First-principles data

ThTiB<sub>4</sub> (space group Cmmm)
functional: GGA-PBE
volume: 11.4 Å³ per atom

BeCO<sub>3</sub> (beryllium carbonate) (space group Fddd)
functional: r2SCAN meta-GGA
volume: 12.7 Å³ per atom

Ti<sub>3</sub>IrC<sub>2</sub> (space group P6<sub>3</sub>/mmc)
functional: r2SCAN meta-GGA
volume: 11.9 Å³ per atom

(H<sub>3</sub>O)SiH<sub>3</sub>F<sub>2</sub> (space group R3)
functional: r2SCAN+D3
volume: 9.3 Å³ per atom

Mg<sub>2</sub>Sb<sub>2</sub>O<sub>5</sub> (space group C2/c)
functional: GGA-PBE
volume: 18.6 Å³ per atom

Li<sub>2</sub>InAlS<sub>4</sub> (space group Pc)
functional: r2SCAN meta-GGA
volume: 21.3 Å³ per atom

LuCu<sub>5</sub>S<sub>4</sub> (space group C2/c)
functional: GGA-PBE
volume: 16.9 Å³ per atom

LiMn<sub>2</sub>O<sub>2</sub>F<sub>3</sub> (space group Cmcm)
functional: r2SCAN+U
volume: 11.7 Å³ per atom

K<sub>2</sub>NaMoF<sub>6</sub> (space group Fm-3m)
functional: GGA-PBE
volume: 16.2 Å³ per atom
measured: volume 15.36 Å³/atom (diffraction)

Hf<sub>2</sub>CCl<sub>2</sub> (space group P-3m1)
functional: r2SCAN+rVV10
volume: 17.7 Å³ per atom

K<sub>3</sub>SbSe<sub>3</sub> (space group R3m)
functional: HSE06 hybrid DFT
volume: 34.8 Å³ per atom
measured: K3SbSe3 (P213): volume 33.51 Å³/atom (diffraction)

Mn2Cr3O10 (space group P42/mnm)
functional: r2SCAN+U
volume: 9.4 Å³ per atom

HgCdSe<sub>2</sub> (space group Pna2<sub>1</sub>)
functional: r2SCAN+rVV10
volume: 28.7 Å³ per atom

NbNi4Be2Si2 (space group I4/mmm)
functional: r2SCAN meta-GGA
volume: 10.9 Å³ per atom

Na<sub>5</sub>Cr<sub>2</sub>Nb<sub>3</sub>O<sub>10</sub> (space group P-6m2)
functional: r2SCAN meta-GGA
volume: 10.6 Å³ per atom

Co<sub>2</sub>O(SO<sub>4</sub>) (space group I4<sub>1</sub>/amd)
functional: r2SCAN+rVV10
volume: 11.1 Å³ per atom

Ti<sub>2</sub>Br (space group P-3m1)
functional: rev-vdW-DF2
volume: 19.8 Å³ per atom

SrBeSi<sub>2</sub>N<sub>4</sub> (space group P-62c)
functional: r2SCAN meta-GGA
volume: 12.1 Å³ per atom

HoYO<sub>3</sub> (space group R32)
functional: optB86b-vdW
volume: 14.4 Å³ per atom

Ca<sub>2</sub>HgTeO<sub>6</sub> (space group P-1)
functional: GGA-PBEsol
volume: 13.6 Å³ per atom

TaS<sub>4</sub>I (space group P2/m)
functional: r2SCAN+rVV10
volume: 27.2 Å³ per atom

LiMgP (space group P6<sub>3</sub>mc)
functional: r2SCAN meta-GGA
volume: 18.1 Å³ per atom

Co<sub>2</sub>TiO<sub>4</sub> (cobalt orthotitanate) (space group Imma)
functional: GGA-PBE
volume: 10.6 Å³ per atom

BaPbF<sub>4</sub> (space group I4<sub>1</sub>/amd)
functional: r2SCAN meta-GGA
volume: 18.5 Å³ per atom

SrSi2O5 (space group C2/c), no spin
functional: GGA-PBE
volume: 11.0 Å³ per atom

Cs<sub>2</sub>InBSe<sub>6</sub> (space group P1)
functional: r2SCAN+rVV10
volume: 31.5 Å³ per atom

HoAu<sub>3</sub> (space group P6<sub>3</sub>/mmc)
functional: GGA-PBE
volume: 20.1 Å³ per atom
measured: HoAu3 (Pmmn): volume 19.13 Å³/atom (diffraction)

ThRhGe (space group Pnma)
functional: r2SCAN meta-GGA
volume: 20.4 Å³ per atom

Li2PbF6 (space group P-31m)
functional: HSE06 hybrid DFT
volume: 11.4 Å³ per atom

K<sub>2</sub>NaSe<sub>2</sub>Br (space group P6<sub>3</sub>/mmc)
functional: r2SCAN+rVV10
volume: 31.7 Å³ per atom

KTaN<sub>2</sub> (space group P4<sub>1</sub>2<sub>1</sub>2)
functional: r2SCAN+rVV10
volume: 18.4 Å³ per atom

Rb2CuHgBr6 (space group P-1)
functional: r2SCAN+rVV10
volume: 30.4 Å³ per atom